GW (G0W0 from r2SCAN) predicts that hexagonal NbNaSe2 [P63/mmc, #194] (start: r²SCAN) has a computed band gap of 0.99 eV. DFT-r2SCAN gives orthorhombic WTaCN [Pmm2, #25] a formation energy of -0.73 eV/atom. r2SCAN+U+rVV10 gives trigonal ReMnBr6 [P-31m, #162] a volume of 29.3 Å³/atom. DFT-r2SCAN predicts that tetragonal CuTl2LiS2 [P-4m2, #115] has a volume of 21.6 Å³/atom. DFT-r2SCAN predicts that trigonal Nb2CBi [P-3m1, #164] has a formation energy of -0.38 eV/atom. DFT-PBE predicts that In2Hf5O13 [P1] has a net magnetic moment of 0.00 μB/atom. DFT-PBE gives rhombohedral Ir7LaCa [R-3m, #166] a density of 15.51 g/cm³, an energy above competing phases of 51 meV/atom, a cohesive energy of 6.73 eV/atom and a states at Fermi level of 1.13 per eV per atom. DFT-r2SCAN gives KB2PO6 [Cc] a density of 2.92 g/cm³, an energy above competing phases of 31 meV/atom and a cohesive energy of 5.85 eV/atom. vdW-DF-cx gives rhombohedral Pd3Te4 [R-3m, #166] a net magnetic moment of 0.00 μB/atom. DFT-r2SCAN gives tetragonal V2ZrH5 [I41/amd, #141] a computed band gap of 0.00 eV. r2SCAN+U predicts that cubic CrCuCs2F6 [Fm-3m, #225] has a formation energy of -2.69 eV/atom. r2SCAN+U+rVV10 gives KFe2F6 [P-31c] a formation energy of -2.70 eV/atom. r2SCAN+U predicts that monoclinic CoBaO2 [P21/c, #14] has a density of 5.68 g/cm³ and an energy above competing phases of 22 meV/atom. DFT-PBE gives rhombohedral Mn2LiO4 [R3m, #160] a largest atomic moment of 3.46 μB, a magnetisation of 0.33 T and a lead of parallel spins over the best other order of -88 meV per magnetic atom. DFT-r2SCAN predicts that monoclinic MnKO2 [C2/m, #12] (bands: r2scan) has a width W of the frontier d bands of 2.30 eV, a strongest hopping in the frontier d bands of 0.285 eV and a spread of the frontier d orbitals' levels of 1.16 eV. PBEsol+DMFT at 600 K predicts that tetragonal PdNiK2F6 [P4/m, #83] (double counting: following, kelvin: 600) has a magnetic ions' share of the states at the poorer edge of the gap by DMFT, taken as 0 if there is no gap or a wide band sets it of 53 %. r2SCAN+rVV10 predicts that cubic Nb3Sb2Te5 [I-43m, #217] has a formation energy of -0.50 eV/atom. DFT-PBE predicts that tetragonal Au2SrSi2 [I4/mmm, #139] has a net magnetic moment of 0.00 μB/atom. DFT-r2SCAN predicts that orthorhombic HgPd [Pnma, #62] has a net magnetic moment of 0.00 μB/atom. rev-vdW-DF2 gives CuGeO3 [Cc] a net magnetic moment of 0.00 μB/atom. When Nb4Na2O11 (C2/c) is measured, the volume is 12.01 Å³/atom (diffraction). a learned potential, on a structure that the potential relaxed and DFT didn't predicts that rhombohedral Nb4Na2O11 [R32, #155] has a volume by a learned potential, on a structure that it relaxed and DFT didn't of 12.11 Å³ per atom, a formation energy by a learned potential, on a structure that it relaxed and DFT didn't of -2.739 eV per atom and an energy above rivals by a learned potential, on a structure that it relaxed and DFT didn't of 52 meV per atom. r2SCAN+U+rVV10 gives orthorhombic VTl2Br5 [Cmcm, #63] a formation energy of -0.98 eV/atom. DFT-r2SCAN predicts that cubic AlLa3Cl3 [Pm-3m, #221] (no spin) has a formation energy of -1.76 eV/atom. r2SCAN+U predicts that CsFeCl3F [Pmma] has a computed least direct gap of 2.33 eV. DFT-r2SCAN gives cubic V2LaSrO6 [Fm-3m, #225] a net magnetic moment of 0.00 μB/atom. When Ba2BiNbO6 (double perovskite, R-3) is measured, the band gap is 2.8 eV (film, 300 K, UV-vis-NIR absorption). DD-r2SCANH with spin-orbit coupling predicts that Ba2BiNbO6 [R-3] has a computed band gap of 3.23 eV. r2SCAN+U gives triclinic CrCo2LiO4 [P-1, #2] a volume of 9.2 Å³/atom. DFT-HSE06 gives hexagonal SnKSb [P63mc, #186] a computed least direct gap of 0.70 eV. DFT-PBE gives Y2MgGeO6 [P21/c] (no spin) a volume of 11.3 Å³/atom. DFT-r2SCAN gives SrAc2ThO6 [P-3m1] a volume of 17.2 Å³/atom. the Bethe-Salpeter equation (on r2SCAN's bands) predicts that trigonal ordered Ba0.5Ca0.5MoO4 [P-3m1, #164] has a binding energy of the lowest singlet exciton by the Bethe-Salpeter equation of 2.643 eV, a height of the first bright exciton above the lowest singlet of 258 meV, a total oscillator strength of the first bright exciton of 0.45 per nm³, a best-polarised oscillator strength of the first bright exciton of 0.7 per nm³ and a height of the lowest singlet exciton above the lowest triplet of 504.5 meV. DFT-PBE gives NaGaSe2 [Pna21] (no spin) a computed band gap of 1.82 eV.